Formula; Symmetry; Case; Functional; Remark; Result; experiment
orthorhombic HfZrSiGe; Pmm2; -; PBEsol; -; energy of formation -0.60 eV per atom; -
orthorhombic NbBiCa2O6; Pmm2; -; r²SCAN+rVV10; -; volume 16.1 Å³ per atom; -
GaAlAs2; Ima2; -; MACE-MPA-0 (machine-learned potential); -; volume 23.5 Å³ per atom; -
AlB2-type VB2; P6/mmm; -3% biaxial strain in the (0001) plane; PBE; -; calculated band gap 0.00 eV; unstrained VB2 (P6/mmm): band gap 0 eV (a metal, no gap)
orthorhombic Al2GaP3; C222; -3% biaxial strain in the (010) plane; LDA; doubtful; mean electron mass 0.35 electron masses; -
monoclinic WRuTiN3; Pm; -; r²SCAN+rVV10; -; density of states within about 0.4 eV of the Fermi level 0.393 states/eV per atom; -
tetragonal Al3Pt; P4/mmm; -; PBE; -; "density 7.297 g/cm³; mean distance to the nearest neighbour 2.727 Å; lattice constant a 2.839 Å; lattice constant c 7.794 Å; mean distance from the Pt site to its 12 nearest neighbours 2.739 Å"; -
In2GaAlO4; P-31m; -1.5% biaxial strain in the (0001) plane; PBE; -; volume 12.4 Å³ per atom; -
MoTe2; -; nanosheet, +2.4% biaxial strain in its plane; HSE06@PBE; -; electron affinity 3.55 eV; -
orthorhombic Ta3CuO8; Pmmn; -; PBE; doubtful; hole mass (harmonic mean over directions) 5.627 m_e; -
GeSiN2O; Cm; -1.5% biaxial strain in the (001) plane, other dimensions held; PBE; -; "mean distance to the nearest neighbour 1.707 Å; shortest distance from N to its first shell of neighbours 1.744 Å; longest distance from N to its first shell of neighbours 1.852 Å"; -
pyrite PdSe2; -; -; LDA; -; density of states within about 0.4 eV of the Fermi level 0.553 states/eV per atom; -